We ran MACE-MPA-0 (machine-learned potential) on InGaP2 [P3m1] (+3% equibiaxial strain in (0001)) and found that its cell volume per atom is 24.9 A^3/atom.
When Rb2PdH6 [Fm-3m] (-1% equibiaxial strain in (001)) is calculated with r2SCAN, the cell volume per atom is 17.0 A^3/atom.
When PdAuIn [I4mm] (-0.75% axial strain in the [001] direction) is calculated with PET-OMAD-S (machine-learned potential), the cell volume per atom is 17.2 A^3/atom.
We ran r2SCAN on Rb4ZnCdGeSn [Cm] (Cm-ordered, unlike-pair fraction 50%) and found that its cell volume per atom is 38.4 A^3/atom.
When Sr2Pd2Ag [P4/mbm] is calculated with PBEsol, the cell volume per atom is 23.7 A^3/atom.
We ran PBEsol on CsCl-type RuAl and found that its cell volume per atom is 13.2 A^3/atom. Experiment gives RuAl (Pm-3m) a volume of 13.39 Å³/atom (diffraction).
When LaRuAl [C2/m] is calculated with r2SCAN, the cell volume per atom is 22.2 A^3/atom.
We ran BEEF-vdW on Ti2IrRh5 [I4/mmm] and found that its cell volume per atom is 14.4 A^3/atom.
We ran BEEF-vdW on TiW2Al5 [P4/mmm] (+1% axial strain in the [110] direction) and found that its cell volume per atom is 15.5 A^3/atom.
When Ti2Co6B [Fm-3m] is calculated with r2SCAN, the cell volume per atom is 10.8 A^3/atom.
When Sc2Pd2Pb [P4/mbm] (-3% equibiaxial strain in (110)) is calculated with r2SCAN, the cell volume per atom is 18.9 A^3/atom.
When InAl5As5Sb [Cm] (+0.8% axial strain in the [010] direction) is calculated with PET-OMat-S (machine-learned potential), the cell volume per atom is 25.6 A^3/atom.
When CdMn2GeO6 [R3] is calculated with PBEsol, the cell volume per atom is 10.6 A^3/atom.
When WPd6Ga [P4/mmm] (-1% equibiaxial strain in (100)) is calculated with r2SCAN, the cell volume per atom is 14.7 A^3/atom.
We ran SevenNet-l3i5 (machine-learned potential) on TbCuAs2 [P4/nmm] (+0.75% equibiaxial strain in (001)) and found that its cell volume per atom is 19.1 A^3/atom. Experimentally, unstrained TbCuAs2 (P4/nmm) has a volume of 18.83 Å³/atom (293 K, diffraction).
When Sc2SiSe [Cmcm] is calculated with r2SCAN, the cell volume per atom is 19.2 A^3/atom.
When Cr4AgHgSe8 [F-43m] is calculated with r2SCAN, the cell volume per atom is 22.2 A^3/atom.
When CrZr2NbN4 [I-4m2] ((110)-layered antiferromagnetic order) is calculated with PBEsol, the cell volume per atom is 10.8 A^3/atom.
We ran MEAM (force field) on VNi7 [Fm-3m] (+3% equibiaxial strain in (001)) and found that its cell volume per atom is 11.9 A^3/atom.
We ran PBEsol+D3(BJ) on BiF3 [P6_3/mmc] (at 7.5 GPa) and found that its cell volume per atom is 11.9 A^3/atom. As measured, BiF3 (Fm-3m) at ambient pressure has a volume of 12.10 Å³/atom (295 K, diffraction).
When NbFe2B4 [Immm] is calculated with PBEsol, the cell volume per atom is 8.4 A^3/atom.
When Pt3Cu4 [R3m] is calculated with r2SCAN, the cell volume per atom is 13.4 A^3/atom.
We ran r²SCAN+D4 on C14H10N2 [P21/c] (at 0.5 GPa) and found that its cell volume per atom is 8.7 A^3/atom. In the lab, C14H10N2 (P21/c) at ambient pressure shows a volume of 9.51 Å³/atom (296 K, diffraction).
We ran HSE06 on RbLiAg2Se2 [C2/m] and found that its cell volume per atom is 33.4 A^3/atom.
When Hf2W7 [P-3m1] (-1% equibiaxial strain in (0001)) is calculated with r2SCAN, the cell volume per atom is 16.6 A^3/atom.
We ran PBEsol on stannite Cu2ZnSiTe4 [I-42m] (+1.6% equibiaxial strain in (001)) and found that its cell volume per atom is 26.3 A^3/atom.
When hexagonal FeGe [P6/mmm] (+1.5% axial strain in the [0001] direction) is calculated with PBEsol, the cell volume per atom is 13.9 A^3/atom. When unstrained FeGe (P213) is measured, the volume is 12.89 Å³/atom (diffraction).
When GeTe2 [Pa-3] is calculated with PET-OMat-S (machine-learned potential), the cell volume per atom is 31.5 A^3/atom.
When La3ZnN [P4/mmm] is calculated with SevenNet-0 (machine-learned potential), the cell volume per atom is 25.2 A^3/atom.
When Ni2PtAl3 [P3m1] is calculated with HSE06, the cell volume per atom is 13.5 A^3/atom.
We ran r2SCAN on CeRhIn [P-62m] (+0.75% equibiaxial strain in (0001)) and found that its cell volume per atom is 21.9 A^3/atom.
We ran r2SCAN on Mg6TiSe8 [Fm-3m] and found that its cell volume per atom is 21.4 A^3/atom.